DFT results

MnCoNi6 in P4/mmm, no. 123, [001] axis strained uniaxially by -1% / MEAM (force field) / total energy per atom referenced to zero strain 0.493 meV atom⁻¹ / axial stress under uniaxial loading (tensile positive) -1.408 GPa
Sr3ZrTi2O9 in P4/mmm, no. 123, +1.6% equibiaxial strain in (001) / PBE / total energy per atom referenced to zero strain 6.789 meV atom⁻¹ / average in-plane stress (σ_xx + σ_yy)/2 (tensile > 0) 5.147 GPa
B1 baria / GLLB-SC / conduction-band effective mass 0.54 mₑ [expt.: BaO (phase not stated): electron mass = 0.59 m_e (600 K, Hall mobility)]
ordered Ge1.5Si1.5N4 in Cc, no. 9, -1.2% equibiaxial strain in (001) / HSE06@PBE / calculated minimum direct band gap 5.027 eV
h-ScN in P63/mmc / PET-MAD-S 1.6+D3(BJ) (machine-learned potential) / Hill shear modulus 67.20 GPa / VRH-averaged elastic modulus E 176.9 GPa / ν (Hill average) 0.316 / longitudinal wave speed c_L in a polycrystal 8.194 km s⁻¹ / aggregate shear-wave velocity V_S 4.250 km s⁻¹ / Debye temperature (elastic) 599.9 K [expt.: ScN (Fm-3m): Debye temperature = 721 K]
ilmenite CdSnO3 in R-3, -0.5% biaxial strain in the (0001) plane / PBEsol / strain perpendicular to the (0001) plane 0.556 %
Mn6AuGaC2 in P4/mmm, no. 123 / PBE / cell volume per atom 12 Å³ per atom
TaSiC2 in P6_3mc, no. 186 / r²SCAN / c33 350.6 GPa / c44 81.91 GPa
Pb3ZrNb2O9 in Cmmm, no. 65, (001) in-plane biaxial strain of +2.4%, no out-of-plane cell relaxation / r²SCAN / average nearest-neighbour interatomic distance 2.230 Å / minimum first-shell distance around Zr 2.046 Å / longest Zr–X distance (X = first-shell neighbor) 2.151 Å
cubic perovskite barium titanium oxide / WC / cell volume per atom 13 Å³ per atom [expt.: volume = 12.89 Å³/atom (diffraction)]
ZrPtSe4 in P2/m / rev-vdW-DF2 / cell volume per atom 24 Å³ per atom
rhombohedral elemental antimony, +2.4% equibiaxial strain in (0001) / r²SCAN / total energy per atom referenced to zero strain 11.11 meV atom⁻¹ / average in-plane stress (σ_xx + σ_yy)/2 (tensile > 0) 2.278 GPa
Fe4Pd2PtNi in C2/m, no. 12 / PBE / Pd-site bond length averaged over the 12 nearest neighbours 2.657 Å
MgGaInO4 in Imma / MACE-MPA-0+D3(BJ) (machine-learned potential) / Hill shear modulus 67.62 GPa / VRH-averaged elastic modulus E 176.8 GPa
Na2CoMnO4 in P2/c, no. 13 / PBE+U / largest local magnetic moment (spin contribution) 3.190 μB
BiSb5Se3Te6, freestanding sheet / revPBE+D3(BJ) / IP 4.9 eV
CsCl-type LiAg in Pm-3m, no. 221 / PW91 / cell volume per atom 16 Å³ per atom [expt.: volume = 15.90 Å³/atom (diffraction)]
rock-salt AgBr in Fm-3m, at 4 GPa / PBE / calculated band-gap energy 0.7 eV [expt.: AgBr (Fm-3m) at ambient pressure: band gap = 2.5 eV (powder, UV-vis diffuse reflectance)]
monoclinic hafnium dioxide in P2_1/c, no. 14 / PBEsol / calculated minimum direct band gap 4.048 eV [expt.: smallest direct gap = 5.61 eV (monoclinic, powder, 300 K, diffuse reflectance)]
Mo3Fe3Al2C2 in P-4m2, no. 115 / PBE / net magnetization 0.5 μB per atom
ordered Ta0.25Nb0.75N in C2, no. 5 / PBE (remark: doubtful: the k-points may have missed a band edge, or a crossing of bands) / conduction-band effective mass 0.49 mₑ
MnNi2Sb in P6_3/mmc, no. 194 / SevenNet-0 (machine-learned potential) / lowest ω_opt(Γ) (< 0 if imaginary) 28.50 cm⁻¹
CuPt7 in Fm-3m, no. 225 / GFN1-xTB (tight binding) / cell volume per atom 17 Å³ per atom [expt.: volume = 14.77 Å³/atom (diffraction)]
Pb5ZrV4O15 in Pmm2 / PBE+U / net magnetization 0.0 μB per atom